Simulation summary

PET-OMAD-S (machine-learned potential) gives Hf3NbRh12 (#229) a mean atomic volume of 14.6 Å³/atom.
DFT-PBEsol predicts that Mn(Pd) in PdAl2 (#225) (1-in-16 replacement) (remark: doubtful) has a mean density of states in a window of roughly ±0.4 eV centred on E_F of 0.391 states/eV per atom and a total spin magnetic moment of the cell of 2.658 μB.
rVV10 gives Pb(Ta) in tantalum(IV) sulfide (#166) (1-in-8 replacement) a mean density of states in a window of roughly ±0.4 eV centred on E_F of 0.470 states/eV per atom.
MACE-MPA-0 (machine-learned potential) gives Ca5Ge3O11 (#2) a formation energy per atom of -2.67 eV atom⁻¹.
DFT (r2SCAN) predicts that Zr(La) in K2AcLaS4 (#10) (1-in-4 replacement) has an a of 7.462 Å, a unit-cell parameter b of 4.299 Å, a c lattice constant of 7.757 Å, an avg. dopant–NN distance (6 neighbors) of 2.709 Å and a relative change in mean atomic volume of -2.492 %.
hybrid DFT (HSE06) gives Ge6SiC(11-20) (#160) (slab thickness = 9.5 Å) an E_vac − E_VBM of 4.85 eV.
DFT-PBEsol gives CaGa2P2O7 (#155) an electron effective mass of 1.05 m_e.
DFT-PBEsol predicts that the (100) surface of Cd5OS4 (I-4m2) (4.1 Å film) (remark: doubtful: the cells may differ in a second way, such as a distortion that only some of them made, so their differences needn't come from the stated change) has an E_vac − E_VBM of 5.70 eV.
optB86b-vdW predicts that IrPdPtAgO6 (R3) has a mean atomic volume of 11.8 Å³/atom.
DFT-PBEsol predicts that the (100) surface of La2Sc2Sb2P (I4/mmm) (4.8 Å film) has a surface energy γ of 0.85 J m⁻².
DFT (LDA) gives AuAlClBr3 (#1) a lowest zone-center optical phonon frequency (negative if imaginary) of 25.15 cm^-1.
DFT-PBEsol predicts that Ir2CoZn(1 0 0) (#119) (slab thickness = 3.7 Å) has a work function Φ of 4.32 eV.
DFT-PBEsol predicts that Re(Sc) in wolframite-type scandium tantalate (1-in-4 replacement) (remark: doubtful: two programs disagree under PBEsol) has a highest spin magnetic moment among all atomic sites of 1.550 μB.
PET-OMAD-S (machine-learned potential) predicts that H(i)× in Pb3CdSSe3 (#1) (32-site supercell, all Δμ = 0 relative to the elemental phases) has an E_f of 0.60 eV.
DFT (r2SCAN) predicts that Vac(Y)× (site 2 of 4) in Y4ScSe7 (#8) (36-site supercell, all Δμ = 0 relative to the elemental phases) has an E_f of 2.87 eV.
HISS gives ordered Hg0.2Zn0.8S0.4Te0.6 (#160) a computed largest E_g near the Fermi energy of 0.553 eV and a computed ε(lowest unoccupied) − ε(highest occupied) of 0.553 eV.
PBEsol+D3(BJ) gives Bi3InSe6(1 1 0) (#36) (slab thickness = 8.9 Å) (remark: doubtful: it includes the strain energy of another functional's geometry) a surface energy γ of 0.60 J m⁻².
SG4 gives SrCa2Zn5Ga4 (#5) a mean atomic volume of 19.0 Å³/atom.
Experimentally, CeCu2Si2 (I4/mmm) has a volume of 16.59 Å³/atom (198 K, diffraction). DFT-PBEsol gives CeCu2Si2 (#139) a mean atomic volume of 15.8 Å³/atom.
BLYP predicts that P(O) (5-fold site) in Ba2LaNbO6 (#12) (1-in-24 replacement) has a total spin magnetic moment of the cell of 1 μB and a highest spin magnetic moment among all atomic sites of 0.560 μB.
HSE03 predicts that Ta2TiNb12 (#87) has a computed bandgap energy of 0.00 eV.
rMS-RPBEl predicts that Vac(Pd)× in PdBiS (#198) (calculated in a cell of 24 atoms) has a mean density of states in a window of roughly ±0.4 eV centred on E_F of 0.348 states/eV per atom.
PET-OMat-S (machine-learned potential) predicts that ordered Ta0.5Nb0.5Au (#35) (remark: without LO-TO splitting) has a highest-frequency Γ mode without LO–TO splitting of 204 cm^-1.
DFT-PBEsol predicts that copper(II) tantalate(0 0 1) (#2) (slab thickness = 5.9 Å) (remark: not the ground state) has a highest spin magnetic moment among all atomic sites of 0.625 μB.